DFT results

Crystal & Space group & Case & experiment & Method & Remark & Volume [Å³/atom] \\
\hline
La$_2$Cr$_2$O$_3$S$_2$ & #139 & - & - & PET-OMat-S (machine-learned potential) & not the ground state & 17.1 \\
K2NiF4-type calcium orthosilicate & #139 & +2% equibiaxial strain in (100) & unstrained Ca2SiO4 (P21/c): volume 12.37 Å³/atom (diffraction) & r²SCAN & - & 10.9 \\